Computed values

Calculations on FeCoPd4Ni5 in Cm, no. 8 ((001) in-plane biaxial strain of +3%) with DFT (PBEsol) yield a net spin moment of 0.85 μB/atom. With r2SCAN meta-GGA, we obtain for In3GaTe4 in Pmmm, no. 47 (-2.4% strain along the [010] axis, no transverse cell relaxation) an average distance from each atom to its closest neighbor of 2.998 Å, a minimum first-shell coordination distance d_min of Te of 2.998 Å and a distance from Te to its farthest first-shell neighbor of 3.111 Å. Calculations on V2CrFe9 in P4/mmm with DFT (PBEsol) (remark: doubtful: it relaxed to a cell whose proportions differ from the given one's by over 8%) yield a transverse sound velocity v_t of the polycrystalline aggregate of 3.842 km/s and an elastic Debye temperature θ_D of 579.8 K. Calculations on TaCo4Si5 in P4/mmm with optB86b-vdW yield a DOS near E_F (about ±0.2 eV) of 0.643 states/eV per atom. Calculations on LiAg2Cl3 in Fmmm, no. 69 with DFT (PBEsol) (remark: doubtful: it relaxed to a cell whose proportions differ from the given one's by over 8%) yield a median energy of optical transitions of 7.484 eV. With HSE06+BSE, we obtain for Ba2TeSe2 in I4/mmm, no. 139 a median energy of optical transitions of 4.384 eV. Calculations on CrFe5Al2 in I4/mmm, no. 139 (under uniaxial strain of +2.4% in the [001] direction) with DFT-LDA yield an atomic volume of 10.6 A^3/atom. With AM05, we obtain for Fe6InGaB in P-6, no. 174 (spin-unpolarized) a DOS near E_F (about ±0.2 eV) of 2.025 states/eV per atom. Calculations on URuAl5 in P4/mmm with DFT (PBEsol) (remark: not the ground state) yield a ΔH_f of -0.30 eV per atom. With DFT (PBEsol), we obtain for ScAsO4 in P2_1/c, no. 14 an atomic volume of 10.5 A^3/atom. With r2SCAN meta-GGA, we obtain for ScSbS2 in C2/c, no. 15 an atomic volume of 23.8 A^3/atom. With PET-OMAD-S (machine-learned potential), we obtain for Pb2Mg2SSe3 in P3m1, no. 156 (remark: without LO-TO splitting) a highest phonon wavenumber at q = 0 (without LO–TO splitting) of 305 1/cm. With PET-OMat-S (machine-learned potential), we obtain for Sn8Si7C in R3m, no. 160 an atomic volume of 26.4 A^3/atom. With DFT (PBEsol), we obtain for Ga2O3 in C2/m (remark: doubtful) a reciprocal of the direction-averaged inverse hole effective mass of 1.901 m0. Calculations on Cs2H2Te in C2/c, no. 15 ((010) in-plane biaxial strain of +2%) with HSE06 hybrid DFT yield a lattice parameter along the a axis of 11.33 Å, a b lattice parameter of 6.146 Å, a cell parameter along the c axis of 11.20 Å, a ρ_calc of 3.598 g/cc, an average distance from each atom to its closest neighbor of 2.539 Å and a minimum first-shell coordination distance d_min of Cs of 3.669 Å. With DFT (PBEsol), we obtain for IrSb in F-43m, no. 216 a DOS near E_F (about ±0.2 eV) of 0.583 states/eV per atom, an average Fermi velocity of 7.388 10⁵ m/s and an energy per atom referenced to the P63/mmc structure of 520.0 meV/atom. With r2SCAN meta-GGA, we obtain for Fe2InS2 in I4/mmm, no. 139 a ρ_calc of 5.606 g/cc, an average distance from each atom to its closest neighbor of 2.391 Å, a lattice parameter along the a axis of 3.640 Å, a cell parameter along the c axis of 12.99 Å and a mean In-site bond distance (CN = 20) of 3.542 Å. In experiments on unstrained TiO2 (Pbca), the volume is 10.72 Å³/atom (diffraction). Calculations on brookite (TiO2) (under uniaxial strain of +1.5% in the [100] direction) with PET-MAD-S 1.6+D3(BJ) (machine-learned potential) yield an atomic volume of 10.7 A^3/atom. Experimentally, LiFeO2 (tetragonal, I41/amd) has an ordered moment of 4.5 μB (for Fe, 77 K). Calculations on LiFeO2 in I4_1/amd, no. 141 (up-up-down-down antiferromagnetic order) with MS0 (remark: doubtful: the cells may be in different spin or electronic states, so their differences needn't come from the stated change) yield a DOS near E_F (about ±0.4 eV) of 0.306 states/eV per atom, a max. atomic spin moment m_s of 2.287 μB and a relative energy ΔE (FM start = 0) of -342.0 meV per Fe atom. With HSE06 hybrid DFT, we obtain for La2W in I4/mmm, no. 139 a DOS near E_F (about ±0.2 eV) of 1.022 states/eV per atom and an average Fermi velocity of 3.824 10⁵ m/s. In experiments on K (Im-3m), the shear modulus is 1.3 GPa (bcc), the Young's modulus is 3.4 GPa, the C11 is 3.7 GPa (300 K) and the C12 is 3.14 GPa (bcc, single crystal, 298 K). Calculations on body-centered cubic K with DFT-LDA yield a DOS near E_F (about ±0.2 eV) of 0.730 states/eV per atom, an average Fermi velocity of 8.299 10⁵ m/s, a VRH shear modulus G of 2.93 GPa, a Young's modulus E in the Hill approximation of 7.77 GPa, an elastic stiffness coefficient c11 of 9.90 GPa and an elastic stiffness coefficient c12 of 6.33 GPa. Calculations on LaCoAs in I41md with DFT (PBEsol) (remark: without LO-TO splitting) yield a highest phonon wavenumber at q = 0 (without LO–TO splitting) of 263 1/cm. As measured, NaNbO3 (Pbcm) has a smallest direct gap of 4.45 eV (295 K, spectroscopic ellipsometry). Calculations on NaNbO3 in P4mm, no. 99 with HSE06 hybrid DFT yield a computed minimum vertical band gap of 4.080 eV. With LAK, we obtain for HfPdSb in P-62m, no. 189 ((0001) biaxial strain, ε_∥ = +1%, ε_⊥ = 0) a DOS near E_F (about ±0.2 eV) of 0.739 states/eV per atom.